Calculated properties

Task: estimate the DFT-LDA result for zinc telluride in P6₄22 (remark: without LO-TO splitting).
Answer: highest zone-center phonon 207 cm-1
Experiment gives ZnTe (zinc blende, F-43m) a highest zone-centre phonon of 177 cm⁻¹ (single crystal, 300 K, off-resonance Raman).

Q: What does DFT-LDA give for boron nitride in P6̄m2 (uniaxially strained by +1% along [112̄0]) (remark: without LO-TO splitting)?
A: The highest zone-center phonon is 1408 cm-1.
Measurements on unstrained BN (hexagonal, AA' stacking, P63/mmc) find a highest zone-centre phonon of 1367 cm⁻¹ (infrared spectroscopy).

Task: estimate the MACE-MPA-0 (machine-learned potential) result for SrCaGaNbO₆ in I4̄ (remark: without LO-TO splitting).
Answer: highest zone-center phonon 771 cm-1

Q: What does PET-OMat-S (machine-learned potential) give for IrPt₃Ge₄ in Pm (remark: without LO-TO splitting)?
A: The highest zone-center phonon is 248 cm-1.